crystal & space group & case & method & remark & result & experimental value \\
\hline
SiTe2 & P41212 & - & SCAN+rVV10 & doubtful: it includes the strain energy of another functional's geometry & enthalpy of formation 0.05 eV/atom & - \\
Nb3Rh & Fm-3m & (110) surface, 9.0 Å film & PBEsol & - & computed VBM–CBM gap 0.00 eV & bulk Nb3Rh (Pm-3n): band gap 0 eV (a metal, no gap) \\